First-principles data

CdInSbTe in Pmm2, (100) surface
functional: r2SCAN+rVV10
E<sub>vac</sub> − E<sub>VBM</sub> (semilocal DFT): 4.87 eV
electron affinity at the semilocal level: 4.54 eV

Ag2InGaO4 in P2/m
functional: r2SCAN meta-GGA
heat of formation: -1.30 eV atom⁻¹

orthorhombic In<sub>2</sub>Ba<sub>2</sub>O<sub>5</sub>
functional: r2SCAN meta-GGA
volume per atom: 17.0 A^3/atom
measured: volume = 16.97 Å³/atom (diffraction)

LiNa<sub>3</sub>TeO<sub>5</sub> in #2
functional: r2SCAN+rVV10
net magnetic moment μ: 0.00 μB per atom

Ag<sub>2</sub>Li<sub>3</sub>(0 0 1) surface in #123
functional: RPBE
RPBE E<sub>ads</sub>(CO, molecular): -0.85 eV

PdPS in #60
functional: the study of doping limits (r2SCAN+rVV10, against HSE06's band edges)
E<sub>C</sub> − E<sub>F</sub> at the n-type doping limit: -0.48 eV
p-type doping limit above the VBM: -0.16 eV
min(n-type doping limit below CBM, p-type doping limit above VBM): -0.48 eV

AlGa<sub>8</sub>Be<sub>15</sub>Cu<sub>8</sub>Te<sub>32</sub> in #81
functional: HSEsol
net magnetic moment μ: 0.00 μB per atom

Th2Pd2In in P4/mbm
functional: r2SCAN meta-GGA
heat of formation: -0.84 eV atom⁻¹

Pd<sub>4</sub>SiSb in #62
functional: r2SCAN meta-GGA
heat of formation: -0.56 eV atom⁻¹

InScS<sub>2</sub> in #194
functional: the study of doping limits (r2SCAN, against HSE06's band edges)
E<sub>C</sub> − E<sub>F</sub> at the n-type doping limit: 0.59 eV
p-type doping limit above the VBM: -0.08 eV

Co<sub>3</sub>MnYB in #191
functional: r2SCAN meta-GGA
largest atomic magnetic moment: 3.42 Bohr magnetons
μ_0M_s: 0.00 T
absolute DOS spin polarization at E<sub>F</sub>: 0.00 %
energy gain of the FM state over the most stable alternative spin configuration: -15 meV per magnetic atom

Ga<sub>4</sub>Ni<sub>4</sub>Pr<sub>3</sub> in #217
functional: r2SCAN meta-GGA
heat of formation: -0.56 eV atom⁻¹